Compound  Space group  Functional  Result  measured
Pb15TiO17  Pmm2  r2SCAN+rVV10 and r2SCAN  C$_{11}$ 86.5 GPa; C$_{12}$ 74.2 GPa; C$_{13}$ 22.8 GPa; C$_{22}$ 88.0 GPa; C$_{23}$ 24.0 GPa; C$_{33}$ 29.8 GPa  -
CuZnV$_2$O$_7$  C2  r2SCAN and HSE06  C$_{44}$ 52.8 GPa; C$_{55}$ 36.7 GPa; C$_{66}$ 21.4 GPa; C$_{15}$ -5.0 GPa; C$_{25}$ -9.6 GPa; C$_{35}$ -31.5 GPa  -
LaZnFeSnO$_6$  Pc  r2SCAN+U and HSE06  C$_{11}$ 290 GPa; C$_{12}$ 96.0 GPa; C$_{13}$ 131 GPa; C$_{22}$ 149 GPa; C$_{23}$ 127 GPa; C$_{33}$ 253 GPa  -
alpha-cristobalite SiO$_2$  -  r²SCAN  C$_{11}$ 57.7 GPa; C$_{12}$ 4.4 GPa; C$_{13}$ -9.0 GPa; C$_{33}$ 46.4 GPa; C$_{44}$ 75.2 GPa; C$_{66}$ 27.8 GPa  C11 59.4 GPa (single crystal, Brillouin scattering), C12 3.8 GPa (single crystal, Brillouin scattering), C13 -4.4 GPa (Brillouin scattering), C33 42.4 GPa (Brillouin scattering), C44 67.2 GPa (Brillouin scattering), C66 25.7 GPa (Brillouin scattering)
Mn$_6$O$_7$F$_5$  Cm  r2SCAN+U and HSE06  C$_{46}$ 34.3 GPa  -
CsAlSiO$_4$  Pna2$_1$  r²SCAN  C$_{44}$ 53.0 GPa; C$_{55}$ 20.8 GPa; C$_{66}$ 42.0 GPa  -
AuAsOS  P21  r²SCAN  C$_{46}$ 1.8 GPa  -
Cd$_4$Se$_3$S  Pmn2$_1$  r2SCAN+rVV10 and r2SCAN  C$_{11}$ 76.2 GPa; C$_{12}$ 49.2 GPa; C$_{13}$ 42.2 GPa; C$_{22}$ 76.2 GPa; C$_{23}$ 42.3 GPa; C$_{33}$ 86.1 GPa  -
Li2SeO4·H2O  P21  r²SCAN  C$_{11}$ 48.3 GPa; C$_{12}$ 12.5 GPa; C$_{13}$ 17.1 GPa; C$_{22}$ 49.1 GPa; C$_{23}$ 14.7 GPa; C$_{33}$ 51.4 GPa  -
La3ZnAlS7  P63, #173  r²SCAN  C$_{11}$ 112 GPa; C$_{12}$ 35.0 GPa; C$_{13}$ 47.8 GPa; C$_{33}$ 64.2 GPa; C$_{44}$ 32.8 GPa  -
YBiO$_2$S  P3m1  r²SCAN  C$_{11}$ 174 GPa; C$_{12}$ 82.8 GPa; C$_{13}$ 81.4 GPa; C$_{33}$ 190 GPa; C$_{44}$ 66.9 GPa; C$_{14}$ -1.6 GPa  -
Cd3BeTe4  P-43m  r2SCAN+rVV10 and r2SCAN  C$_{11}$ 61.6 GPa; C$_{12}$ 39.0 GPa; C$_{44}$ 23.6 GPa  -
Mg$_3$Al$_2$Se$_6$  R3  r2SCAN+rVV10 and r2SCAN  C$_{15}$ 0.2 GPa  -
Sc$_2$AlCrO$_6$  R3  r2SCAN+U and HSE06  C$_{11}$ 377 GPa; C$_{12}$ 176 GPa; C$_{13}$ 124 GPa; C$_{33}$ 265 GPa; C$_{44}$ 112 GPa; C$_{14}$ 3.1 GPa  -
BaGaF5  P212121  r²SCAN  C$_{11}$ 51.0 GPa; C$_{12}$ 37.4 GPa; C$_{13}$ 22.4 GPa; C$_{22}$ 79.5 GPa; C$_{23}$ 36.0 GPa; C$_{33}$ 125 GPa  -
Na$_2$Ca$_3$Al$_2$F$_{14}$  I2$_1$3  r²SCAN  C$_{11}$ 95.5 GPa; C$_{12}$ 46.2 GPa; C$_{44}$ 32.9 GPa  -
LuYO$_3$  C2  r²SCAN  C$_{11}$ 256 GPa; C$_{12}$ 118 GPa; C$_{13}$ 96.6 GPa; C$_{22}$ 235 GPa; C$_{23}$ 118 GPa; C$_{33}$ 256 GPa  -
BiSiF$_7$  P2$_1$  r²SCAN  C$_{44}$ 25.6 GPa; C$_{55}$ 33.8 GPa; C$_{66}$ 65.7 GPa; C$_{15}$ 11.0 GPa; C$_{25}$ 8.7 GPa; C$_{35}$ -6.8 GPa  -
BaCoTeO$_6$  C2  r2SCAN+U and HSE06  C$_{44}$ 36.2 GPa; C$_{55}$ 37.9 GPa; C$_{66}$ 58.6 GPa; C$_{15}$ 17.3 GPa; C$_{25}$ -18.3 GPa; C$_{35}$ 0.3 GPa  -
Cu$_2$ZnSiTe$_2$S$_2$  C2  r²SCAN  C$_{46}$ 2.7 GPa  -
Ba$_3$B$_2$N$_4$  P2$_1$2$_1$2$_1$  r²SCAN  C$_{44}$ 15.6 GPa; C$_{55}$ 34.9 GPa; C$_{66}$ 23.7 GPa  -
SrGe$_4$O$_9$  P321  r²SCAN  C$_{11}$ 147 GPa; C$_{12}$ 71.6 GPa; C$_{13}$ 64.9 GPa; C$_{33}$ 208 GPa; C$_{44}$ 43.0 GPa; C$_{14}$ 5.8 GPa  -
Hg$_2$SnSe$_4$  I$\bar{4}$  r2SCAN+rVV10 and r2SCAN  C$_{11}$ 49.8 GPa; C$_{12}$ 34.1 GPa; C$_{13}$ 27.2 GPa; C$_{33}$ 43.7 GPa; C$_{44}$ 20.2 GPa; C$_{66}$ 28.2 GPa  -
BiRhSe  P2$_1$3  r²SCAN  C$_{11}$ 216 GPa; C$_{12}$ 59.8 GPa; C$_{44}$ 53.9 GPa  -
Na$_3$P$_3$O$_6$N$_3$H$_3$·H$_2$O  C2  r²SCAN  C$_{46}$ -1.4 GPa  -
Sb2TeS2  R3m  r2SCAN+rVV10 and r2SCAN  C$_{11}$ 91.0 GPa; C$_{12}$ 31.3 GPa; C$_{13}$ 19.9 GPa; C$_{33}$ 38.8 GPa; C$_{44}$ 17.7 GPa; C$_{14}$ -9.3 GPa  -
AgGaAl4S8  P-42m  r²SCAN  C$_{11}$ 73.6 GPa; C$_{12}$ 46.9 GPa; C$_{13}$ 28.4 GPa; C$_{33}$ 54.9 GPa; C$_{44}$ 19.3 GPa; C$_{66}$ 51.5 GPa  -
Te$_2$SO$_7$  Pmn2$_1$  r2SCAN+rVV10 and r2SCAN  C$_{11}$ 82.9 GPa; C$_{12}$ 43.9 GPa; C$_{13}$ 23.1 GPa; C$_{22}$ 58.2 GPa; C$_{23}$ 15.7 GPa; C$_{33}$ 56.7 GPa  -
LaGaOSe$_2$  Pca2$_1$  r²SCAN  C$_{11}$ 109 GPa; C$_{12}$ 38.0 GPa; C$_{13}$ 20.0 GPa; C$_{22}$ 80.7 GPa; C$_{23}$ 36.7 GPa; C$_{33}$ 127 GPa  -
Zn$_2$SnSe$_4$  I$\bar{4}$  r2SCAN+rVV10 and r2SCAN  C$_{16}$ -0.4 GPa  -
stillwellite-type PrGeBO$_5$  P3$_1$  r²SCAN  C$_{11}$ 233 GPa; C$_{12}$ 96.3 GPa; C$_{13}$ 99.2 GPa; C$_{33}$ 288 GPa; C$_{44}$ 68.2 GPa; C$_{14}$ -6.2 GPa  -
Ho3GaO6  Cmc21  r²SCAN  C$_{44}$ 63.8 GPa; C$_{55}$ 56.0 GPa; C$_{66}$ 54.3 GPa  -